ZrCu2Na2S4(010) (C2/m), d_slab = 7.4 Å | HSE12s | calculated smallest valence-to-conduction band gap at the same k-point 2.407 eV
Sn2GeSi(10-10) (P-3m1), 3.7 Å film with H-terminated surfaces | HSE12s | calculated smallest valence-to-conduction band gap at the same k-point 0.955 eV
RbCs2AsF6(110) (Fm-3m), d_slab = 6.6 Å | HSE06 hybrid DFT | calculated smallest valence-to-conduction band gap at the same k-point 5.199 eV
Ag4SiSe4 (Cm) | HISS | calculated smallest valence-to-conduction band gap at the same k-point 1.758 eV
SnBr2(10-11) (P63/m), d_slab = 8.1 Å | SG4 | calculated smallest valence-to-conduction band gap at the same k-point 2.862 eV; vs experimental value: bulk SnBr2 (Pnma): band gap 3.4 eV
vacancy-ordered double perovskite Cs2HfBr6 (Fm-3m), (111) surface, 18.7 Å film | DFT-LDA | calculated smallest valence-to-conduction band gap at the same k-point 3.277 eV
Sr2CaI6 (C2/m), sheet, 2 layers | rVV10 | calculated smallest valence-to-conduction band gap at the same k-point 3.680 eV
Hf2La2O5Se2 (I4/mmm) | r2SCAN+rVV10 | calculated smallest valence-to-conduction band gap at the same k-point 2.215 eV
SnNa4Se4(101) (P-421c), d_slab = 10.8 Å | PBEsol+D3(BJ) | calculated smallest valence-to-conduction band gap at the same k-point 1.722 eV
Bi5SbS3Te6 (Cm) | rVV10 | calculated smallest valence-to-conduction band gap at the same k-point 0.419 eV
Cs2BaI4 (C2/m), (010) surface, 5.1 Å film | HISS | calculated smallest valence-to-conduction band gap at the same k-point 5.264 eV
Sc2InAlN4 (P4mm) | r2SCAN+D3(BJ) | calculated smallest valence-to-conduction band gap at the same k-point 0.796 eV
K2HF (R-3m) | HISS | calculated smallest valence-to-conduction band gap at the same k-point 6.166 eV | hole effective mass (harmonic mean over directions) 3.957 m₀
HfZrTi2S8 (C2/m), sheet, 2 layers | DFT-LDA | calculated smallest valence-to-conduction band gap at the same k-point 0.277 eV
ZnLaPO(100) (P4/nmm), d_slab = 6.0 Å | DFT (PBEsol) | calculated smallest valence-to-conduction band gap at the same k-point 0.879 eV; vs experimental value: bulk ZnLaPO (P4/nmm): band gap 1.5 eV (approximate)
SnLiBr3 (Cmc21) | HSE12 | calculated smallest valence-to-conduction band gap at the same k-point 3.926 eV
Rb2CdO2 (Pbcn), (001) surface, 12.6 Å film | PBEsol+D3 | calculated smallest valence-to-conduction band gap at the same k-point 1.365 eV
YLuO3 (R3c), (11-20) surface, 11.4 Å film | WC | calculated smallest valence-to-conduction band gap at the same k-point 3.363 eV
TiZrHfS6 (Cm), sheet, N = 2 layers | HSE06+D3 | calculated smallest valence-to-conduction band gap at the same k-point 1.500 eV
Na4InBr5 (I4/m) | N12 | calculated smallest valence-to-conduction band gap at the same k-point 2.833 eV
SnCdO3 (R3c) | HISS+SOC | calculated smallest valence-to-conduction band gap at the same k-point 3.557 eV | hole effective mass (harmonic mean over directions) 2.103 m₀; vs experimental value: SnCdO3 (Pnma): band gap 3.0 eV (powder)
BeZnTe2 (Cm), (010) surface, 10.3 Å film | DFT (PBEsol) | calculated smallest valence-to-conduction band gap at the same k-point 2.139 eV
Ag2SrGeS4(001) (I222), d_slab = 11.4 Å | mBEEF | calculated smallest valence-to-conduction band gap at the same k-point 1.539 eV
MgBa2S2I2(100) (I4/mmm), d_slab = 9.9 Å | HSE06 hybrid DFT | calculated smallest valence-to-conduction band gap at the same k-point 3.811 eV
Zn2MgO3(100) (Pmn21), d_slab = 9.7 Å | HSE06 hybrid DFT | calculated smallest valence-to-conduction band gap at the same k-point 3.303 eV; vs experimental value: Zn2MgO3 (alloy, P63mc): band gap 3.99 eV (film, optical transmission)
AgMgCl3 (P-31m) | HSEsol | calculated smallest valence-to-conduction band gap at the same k-point 4.572 eV
Nowotny–Juza ZnLiAs(110), d_slab = 4.2 Å | HSE06 hybrid DFT | calculated smallest valence-to-conduction band gap at the same k-point 2.083 eV; vs experimental value: bulk ZnLiAs (F-43m): band gap 1.51 eV
InSbSe (Pm), sheet, 1-layer slab | rVV10 | calculated smallest valence-to-conduction band gap at the same k-point 1.517 eV
Sr2ZnO3 (C2/c), (001) surface, 5.9 Å film | HSE12s | calculated smallest valence-to-conduction band gap at the same k-point 3.411 eV
Al5P2As3 (C2), (100) surface, 17.7 Å film | DFT (PBEsol) | calculated smallest valence-to-conduction band gap at the same k-point 0.652 eV
PbInBa2P (P21/m) | HSEsol | calculated smallest valence-to-conduction band gap at the same k-point 0.560 eV
SnMgSr(010) (Pnma), d_slab = 7.3 Å | HSEsol | calculated smallest valence-to-conduction band gap at the same k-point 0.409 eV